Computed values

In the lab, unstrained MgGeO3 (Pbca) shows an optical gap of 5.68 eV (polycrystal, 295 K, diffuse reflectance). When post-perovskite MgGeO3 [Cmcm] (+0.5% biaxial strain in the (100) plane) is calculated with HSE12, the computed lowest direct band-gap energy E<sub>dir</sub> is 5.225 eV. When Y4Se3O4 [Amm2] is calculated with PBEsol (remark: without LO-TO splitting), the top zone-centre optical mode is 523 cm^-1. As measured, unstrained CaTe (Fm-3m) has an optical gap of 4.1 eV. When rock-salt CaTe [Fm-3m] (+4.5% biaxial strain in the (110) plane) is calculated with PBEsol, the computed electronic band gap is 1.20 eV. We ran r2SCAN on monoclinic Sc<sub>2</sub>Ge<sub>2</sub>Se<sub>7</sub> [C2/m] and found that its volume per atom is 27.2 A^3/atom. When monoclinic Si<sub>3</sub>C<sub>2</sub> [Cm] is calculated with HSE06, the computed electronic band gap is 0.00 eV. When tetragonal AgSrPO<sub>4</sub> [I-4] is calculated with PBEsol, the ε<sub>s</sub> is 8.9. When cubic Ge<sub>3</sub>Sb<sub>4</sub> [Fd-3m] is calculated with PET-OMat-S (machine-learned potential), the volume per atom is 29.4 A^3/atom. We ran PBEsol on tetragonal Cu<sub>2</sub>BeGeS<sub>4</sub> [I-42m] and found that its C<sub>33</sub> is 131.5 GPa, its C<sub>44</sub> is 56.15 GPa, its ν (Hill average) is 0.302, its polycrystalline P-wave velocity is 5.917 km s⁻¹, its transverse acoustic velocity v<sub>T</sub> in polycrystalline form is 3.150 km s⁻¹ and its elastic-constant Debye temperature T<sub>D</sub> is 408.7 K. When YScN2 [C2/m] is calculated with HSE06 (remark: doubtful), the CBM effective mass is 0.25 m_0. When orthorhombic SnSi<sub>3</sub> [Imm2] (uniaxial strain ε = +0.8% along [001]) is calculated with LDA (remark: doubtful: the gap is so narrow that the bands may be crossed or inverted), the computed lowest direct band-gap energy E<sub>dir</sub> is 0.125 eV. We ran vdW-DF3-opt1 on AsSe$_{2}$Tl [R3m] and found that its computed lowest direct band-gap energy E<sub>dir</sub> is 0.292 eV. When orthorhombic GaCuV<sub>4</sub> [Cmmm] is calculated with AM05, the D(E) averaged from about 0.2 eV below to about 0.2 eV above E<sub>F</sub> is 1.378 states/eV per atom. When orthorhombic TaZrZn [Cmme] is calculated with r2SCAN (remark: doubtful), the lowest optical phonon frequency at Γ (imaginary shown as negative) is 48.63 cm^-1. When CaRuO4 [I41/a] is calculated with MACE-MPA-0 (machine-learned potential) (remark: without LO-TO splitting), the top zone-centre optical mode is 762 cm^-1. When trigonal Sn<sub>2</sub>NbS<sub>2</sub>Se<sub>4</sub> [P3m1] is calculated with rev-vdW-DF2, the D(E) averaged from about 0.2 eV below to about 0.2 eV above E<sub>F</sub> is 0.357 states/eV per atom. When tetragonal Ti<sub>2</sub>Ta<sub>2</sub>GeSi [P4mm] is calculated with PET-OMat-S (machine-learned potential), the volume per atom is 16.0 A^3/atom.